Simulation summary

[DFT (r2SCAN)] PdSrS₂ (I4₁/amd): calculated Eg (direct) = 1.39 eV
[hybrid DFT (HSE06)] GaAl3O6 (Pc): calculated Eg (direct) = 6.84 eV; vs lab value: GaAl3O6 (alloy, R-3c): band gap = 7.88 eV (film, XPS energy-loss onset)
[hybrid DFT (HSE06)] HfGa₂Se₂S₂ (P3̄m1): calculated Eg (direct) = 1.93 eV, bandgap calculated with spin–orbit coupling (SOC) = 1.20 eV
[hybrid DFT (HSE06)] VNa₃O₄ (Pnma): calculated Eg (direct) = 5.65 eV